Simulation summary

formula & space group & system & method & remark & result & measured \\
\hline
Cu4 Si1 & I4/m, #87 & [001] axis strained uniaxially by +0.75% & r²SCAN+rVV10 & - & N(E) within ~0.2 eV of E$_{F}$ 0.248 states/eV per atom; E$_{strained}$ − E$_{unstrained}$ 0.250 meV/atom; uniaxial stress (+ tensile, − compressive) 0.867 GPa & - \\
Mg1 Sb2 Zn2 & P$\bar{3}$m1, #164 & - & HLE17 & - & N(E) within ~0.2 eV of E$_{F}$ 0.114 states/eV per atom & - \\
S4 Sc2 Sr1 & I422, #97 & - & r²SCAN+D3(BJ)-ATM & - & mean atomic volume 25.6 Å³ per atom & S4 Sc2 Sr1 (Pnma): volume = 21.44 Å³/atom (diffraction) \\
Br3 Cl2 I1 Rb6 & C2, #5 & - & rev-vdW-DF2 & doubtful: it includes the strain energy of another functional's geometry & formation energy per atom -1.98 eV per atom & - \\
Ba2Ag2S3O & Fmmm & - & HSE06 & - & isotropic aggregate V$_{S}$ 2.348 km s⁻¹; θ$_{D}$ from the mean sound velocity 269.9 K & - \\
HgTe & P42/mnm & +1% biaxial strain in the (001) plane & optPBE-vdW & - & computed band gap E$_{g}$ 0.00 eV & unstrained HgTe (zincblende, F-43m): band gap = 0.0 eV (298 K, zero-gap, direct) \\
Ag1 Fe1 Ni5 Pt1 & P4/mmm, #123 & - & r2SCAN & - & magnetic moment per atom 0.88 μB per atom & - \\
ordered Cs$_{0.5}$K$_{0.5}$Br & Fm$\bar{3}$m, #225 & - & LAK & - & directionally averaged hole effective mass (harmonic mean) 1.277 m0 & - \\
Co3 Mo1 & Pm$\bar{3}$m, #221 & - & PBEsol+SOC & - & N(E) within ~0.4 eV of E$_{F}$ 0.988 states/eV per atom; highest spin magnetic moment among all atomic sites 0.230 μB; maximum absolute m$_{orb}$ over all atomic sites 0.008 μB & - \\
ordered Mg$_{0.5}$Hg$_{0.5}$SnAs$_{1.5}$P$_{0.5}$ & P1, #1 & - & LDA & doubtful: the gap is so narrow that the bands may be crossed or inverted & computed minimum direct band gap 0.073 eV & - \\
Zn2CdSe2Te & Cmc21 & - & LDA & - & mean atomic volume 25.3 Å³ per atom & - \\
ordered Mg$_{0.5}$Cd$_{0.25}$Zn$_{0.25}$Se$_{0.25}$S$_{0.75}$ & Cm, #8 & - & PBEsol & - & low-frequency dielectric constant 8.2 & - \\
In3Al2P2As3 & R3m & - & MACE-MPA-0 (machine-learned potential) & - & bulk modulus B$_{0}$ 67 GPa & - \\
Mg2CdNi3Zn2 & Immm & - & PBEsol & - & bulk modulus B$_{0}$ 110 GPa & - \\
ordered AlAs$_{0.75}$Sb$_{0.25}$ & R3m, #160 & - & LDA & - & isotropic aggregate V$_{S}$ 3.152 km s⁻¹; θ$_{D}$ from the mean sound velocity 362.7 K & - \\
Mo3 S3 Se2 Te1 & Cm, #8 & (001)-plane biaxial strain: +0.75% & rVV10 & - & mean atomic volume 21.0 Å³ per atom & - \\
silicon phosphide (SiP) & C2/m, #12 & [010] axis strained uniaxially by +3% & PET-MAD-S 1.6+D3(BJ) (machine-learned potential) & - & E$_{strained}$ − E$_{unstrained}$ 8.353 meV/atom; uniaxial stress (+ tensile, − compressive) 4.310 GPa & - \\
Cd3 Mg2 Te6 Zn1 & P$\bar{4}$m2, #115 & - & r2SCAN & - & mean atomic volume 33.6 Å³ per atom & - \\
BaPdInSi2 & I4mm & - & PBEsol & - & basal-plane resistivity scaling figure of merit (ρ$_{0λ}$) 21.07 10⁻¹⁶ Ω m²; c-axis resistivity–mean free path product 19.04 10⁻¹⁶ Ω m²; ν$_{H}$ 0.296; longitudinal acoustic velocity (polycrystalline average) 4.450 km s⁻¹; isotropic aggregate V$_{S}$ 2.395 km s⁻¹; θ$_{D}$ from the mean sound velocity 285.1 K & - \\
Au1 Bi1 Na1 Rb1 & Ama2, #40 & - & HSE06 & - & computed minimum direct band gap 1.132 eV; Hill-averaged shear modulus G$_{H}$ 3.84 GPa; Hill-averaged Young's modulus 10.70 GPa; ν$_{H}$ 0.394; longitudinal acoustic velocity (polycrystalline average) 1.879 km s⁻¹; isotropic aggregate V$_{S}$ 0.786 km s⁻¹ & - \\
Ge3 Pb1 & R3m, #160 & - & PBEsol & - & formation energy per atom 0.20 eV per atom & - \\
rutile iridium oxide & - & [100] axis strained uniaxially by -1% & r2SCAN & - & length of lattice vector c 3.164 Å; calculated density 11.71 g cm⁻³; mean nearest-neighbour distance 1.957 Å; distance from oxygen to the closest atom in its first coordination shell 1.957 Å; distance from O to its farthest first-shell neighbor 1.993 Å; strain averaged over the two transverse directions 0.425 % & unstrained IrO2 (P42/mnm): a = 4.505, c = 3.159 Å (powder); unstrained IrO2 (tetragonal, P42/mnm): density = 11.7 g/cm³ (298 K) \\
orthorhombic platinum monogermanide & - & under biaxial strain of +1.5% in the (100) plane, other dimensions fixed & r2SCAN & - & N(E) within ~0.2 eV of E$_{F}$ 0.259 states/eV per atom; E$_{strained}$ − E$_{unstrained}$ 7.565 meV/atom; mean in-plane stress σ$_{∥}$ (positive = tensile) 4.700 GPa & - \\
ordered Ga$_{0.6}$Al$_{0.4}$P$_{0.4}$Sb$_{0.6}$ & R3m, #160 & sheared by +6.75% between the [11$\bar{2}$0] and [1$\bar{1}$00] axes & PBEsol & - & lowest zone-centre optic mode frequency (negative when imaginary) 33.89 1/cm & - \\